CsCl-type RuTi(110) slab, 10.9 Å film; PBE; computed band gap: 0.00 eV [experimental value: bulk RuTi (B2, Pm-3m): band gap 0 eV (a metal, no gap)]
NiPtSi(110) slab (F-43m), 9.7 Å film; PBEsol; computed band gap: 0.00 eV [experimental value: bulk NiPtSi (P-62m): band gap 0 eV (metallic, no gap)]
ordered Hf₀.₅Ti₀.₅Ge(010) slab (Amm2), 7.6 Å film; PBE; computed band gap: 0.00 eV
In (indium) (I4/mmm), (101) surface, 8.1 Å film; PBEsol; computed band gap: 0.00 eV [experimental value: bulk In (I4/mmm): band gap 0 eV (a metal, no gap)]
AlSb (F-43m); revTPSS; computed band gap: 1.15 eV [experimental value: band gap 1.6 eV (sphalerite, 298 K)]
Cu2O (Pn-3m), (111) surface, 5.0 Å film; PBEsol; computed band gap: 0.75 eV [experimental value: bulk Cu2O (Pn-3m): band gap 2.17 eV (0 K, direct)]
ordered In₀.₄Ga₀.₄Al₀.₂Sb(11-20) slab (R3m), 9.0 Å film; PBEsol; computed band gap: 0.70 eV
Si₃CGe₂(100) slab (Imm2), 3.6 Å film; PBEsol; computed band gap: 0.79 eV
Ga2TeSe (P3m1), sheet, 3 layers; HSE06@PBE; computed band gap: 1.35 eV [experimental value: GaTe0.5Se0.5 (alloy, monoclinic, C2/m): band gap 1.8 eV (nanostructure, photoluminescence)]
ordered HfSe₀.₅S₁.₅, two-dimensional structure; PBE; computed band gap: 0.93 eV
ordered Hf₀.₅Ti₀.₅S₂ (P2/m), two-dimensional structure, 2 layers; HSEsol (remark: doubtful: the step to a band edge, which was taken from another method's bands, may not hold here); computed band gap: 0.99 eV
BeNaAs(11-20) slab (P6₃/mmc), 5.7 Å film; PBEsol; computed band gap: 1.26 eV
B3 silver bromide; PBE0; computed band gap: 2.99 eV [experimental value: AgBr (rock-salt, Fm-3m): band gap 2.7 eV]
2H-tungsten disulfide (P6₃/mmc); rev-vdW-DF2; computed band gap: 0.96 eV [experimental value: band gap 1.35 eV (layer-type)]
PdSe2 (Pa-3), (110) surface, 6.6 Å film; PBE; computed band gap: 0.00 eV [experimental value: bulk PdSe2 (layered pentagonal, Pbca): band gap 0.49 eV (300 K, photoconductor spectral response)]
hcp titanium(0001) slab, 9.3 Å film; PBE; computed band gap: 0.00 eV [experimental value: bulk Ti (P63/mmc): band gap 0 eV (a metal, no gap)]